With GW (G0W0@r²SCAN), we obtain for wurtzite-derived Mg<sub>2</sub>PN<sub>3</sub> (start: r²SCAN) a calculated band gap of 5.82 eV. Experimentally, Mg2PN3 (Cmc21) has a band gap of 5.0 eV (powder, diffuse reflectance).
Calculations on tetragonal Tl<sub>2</sub>Hg<sub>5</sub>Te<sub>8</sub> in No. 119 with HSE yield a calculated band gap of 0.28 eV.
With HSE, we obtain for BaBi2O6 in P-31m a calculated band gap of 2.82 eV. In the lab, BaBi2O6 (P-31m) shows an optical gap of 1.93 eV (diffuse reflectance).
Calculations on Cu2CdSiTe2S2 in C2 with r²SCAN+rVV10 yield a calculated band gap of 1.00 eV.
With HSE, we obtain for PbSc3N2 in P63/mmc a calculated band gap of 0.00 eV.
Calculations on Ag40InSb7S32 in Cm with r²SCANh yield a calculated band gap of 1.53 eV.
With GW (G0W0@r²SCAN), we obtain for cubic Mo<sub>7</sub>SF<sub>48</sub> in No. 229 (start: r²SCAN) a calculated band gap of 8.88 eV.
Calculations on orthorhombic Nd<sub>2</sub>SiS in No. 63 with HSE (remark: 4f levels left out) yield a calculated band gap of 0.00 eV.